Simulation summary

Sb5O7I in P21/c, monoclinic was studied in HSE06+D3, where its lattice constant a equals 6.699 Å, its lattice constant b equals 12.498 Å, its lattice constant c equals 13.299 Å and its cell angle β equals 121.48 degrees.

Within vdW-DF3-opt2, Na2Ga2GeS6 in Fdd2 is found to have a lattice constant a of 12.629 Å, a lattice constant b of 22.535 Å and a lattice constant c of 7.222 Å. When it is measured, a = 12.405, b = 22.73, c = 7.274 Å (293 K, diffraction, on the paper's own axes).

BaLa2ZnO5 in I4/mcm was studied in PBE+D3, where its lattice constant a equals 6.881 Å and its lattice constant c equals 11.600 Å. Measurements on BaLa2ZnO5 (I4/mcm) find a = 6.91, c = 11.598 Å (tetragonal, x-ray powder Rietveld refinement).

Within RPBE, Na2W2O7 in Cmce, orthorhombic is found to have a lattice constant a of 7.339 Å, a lattice constant b of 12.414 Å and a lattice constant c of 15.403 Å. Measurements on it find a = 7.216, b = 11.899, c = 14.716 Å (diffraction, on the paper's own axes).